First-principles data

Q: What does HSE06 give for In₂CN₂O₂ in P3̄m1, #164?
A: The calculated VBM–CBM gap is 3.38 eV.

Task: estimate the r²SCANh result for Ge₂Bi₂S₅ in P3̄m1, #164.
Answer: calculated VBM–CBM gap 1.08 eV

Q: What does SCAN0 give for MgGeO₃ in P2₁/m, #11 ([010] axis strained by +3%, remaining dimensions unchanged)?
A: The calculated VBM–CBM gap is 5.94 eV.
As measured, unstrained MgGeO3 (Pbca) has an optical gap of 5.68 eV (polycrystal, 295 K, diffuse reflectance).

Q: What does r²SCAN+D3(BJ) give for In2Ga4Te3S3 in Cm?
A: The calculated VBM–CBM gap is 1.53 eV.

Task: estimate the PBEsol result for MoCr₂Ge in Ama2, #40 (at 9 GPa).
Answer: calculated VBM–CBM gap 0.00 eV

Q: What does PBEsol give for Ti₄RuRh in P4/mmm, #123?
A: The calculated VBM–CBM gap is 0.00 eV.

Q: What does HSE06 give for LiAgBa₂Te₂F₂ in P4̄m2, #115?
A: The calculated VBM–CBM gap is 2.91 eV.

Task: estimate the DD-r²SCANH result for NaCuSe in Cmme (+2% biaxial strain in the (001) plane, other dimensions held).
Answer: calculated VBM–CBM gap 3.37 eV

Q: What does optB86b-vdW give for Au₂InGa₂ in P6₃/mmc, #194 (+3% uniaxial deformation along [0001])?
A: The calculated VBM–CBM gap is 0.00 eV.

Q: What does PBEsol give for Ta2CoIrGe2 in Pmc21 (-1.2% biaxial strain in the (100) plane)?
A: The calculated VBM–CBM gap is 0.00 eV.

Q: What does PBEsol+SOC give for FeRh7 in I4/mmm?
A: The calculated VBM–CBM gap is 0.00 eV.

Q: What does r²SCAN+rVV10 give for AgCuAuSn in Pmmm, #47?
A: The calculated VBM–CBM gap is 0.00 eV.